Simulation summary

| Formula | Space group | System | Theory | Result | lab value |
|---|---|---|---|---|---|
| AgCu2AsS4 | I-42m | - | DFT (r2SCAN) | E_form -0.2 eV/atom | - |
| CaAl2S4 | Fddd | - | r²SCAN+U ΔSCF, scaled to measurement | est. first 4f-to-5d transition energy of Ce(III) in absorption 3.00 eV | - |
| tin oxide (SnO) | Pmn21 | scheme: MBD-FI, parts: layers | HSE06+MBD-FI (on r²SCAN+rVV10's structures) | HSE06+MBD-FI exfoliation energy 24.7 meV Å⁻² | - |
| palladium boride (Pd3B) | Pnma | (031) facet | DFT (r2SCAN) | surface formation energy 1.5 J/m^2 | - |
| CuIn2AsS2 | I-4m2 | - | hybrid DFT (HSE06) | calculated smallest direct gap 0.64 eV; calculated Eg^SOC 0.63 eV | - |
| calcium uranium oxide (Ca3UO6) | P21/c | - | DFT (r2SCAN) | mean atomic volume 14 Å3/atom | Ca3UO6 (P21): volume = 14.16 Å³/atom (diffraction) |
| Ru1 S1 Se1 | P213 | - | DFT (r2SCAN) | E_form -0.6 eV/atom | - |
| magnesium cadmium zinc selenide (Mg8Cd23ZnSe32) | P-42m | - | HSEsol | mean atomic volume 27 Å3/atom | - |